DFT results

According to r2SCAN meta-GGA, BaZn2O3 (Immm) has a calculated VBM–CBM gap of 2.11 eV.
At the G0W0 with spin-orbit coupling level, rutile GeO2 (P42/mnm) shows a calculated VBM–CBM gap of 4.50 eV. Experimentally, GeO2 (P42/mnm) has a band gap of 4.68 eV (rutile).
At the r2SCAN meta-GGA level, Li2Sr2Si5O13 (P-1) shows a calculated VBM–CBM gap of 5.28 eV.
At the HSE06 hybrid DFT level, Zn3Te2Se (Imm2) shows a calculated VBM–CBM gap of 2.06 eV.
At the HSEsol level, Ba4SbCl5 (Immm) shows a calculated VBM–CBM gap of 1.83 eV.
At the HSE06 hybrid DFT level, CaZn2N2 (P-3m1) shows a calculated VBM–CBM gap of 1.87 eV. In the lab, it shows a band gap of 1.98 eV (trigonal, isostructural to CaMg2N2, ceramic, 10 K, photoluminescence).
At the G0W0 with spin-orbit coupling level, Li2ZnSiTe4 (I-42m) shows a calculated VBM–CBM gap of 2.10 eV.
At the r²SCAN+rVV10 level, AlAsO3 (R-3) shows a calculated VBM–CBM gap of 4.21 eV.
At the HSE06 hybrid DFT level, Ba2TaN3 (C2/c) shows a calculated VBM–CBM gap of 2.99 eV.
According to HSE06 hybrid DFT, RbCa2Nb3O10 (P4/mmm) has a calculated VBM–CBM gap of 3.02 eV.
At the HSE06 hybrid DFT level, Sn2OF5 (C2/m) shows a calculated VBM–CBM gap of 3.27 eV.
At the r²SCAN+rVV10 level, CuAsTe (Pnma) shows a calculated VBM–CBM gap of 0.00 eV.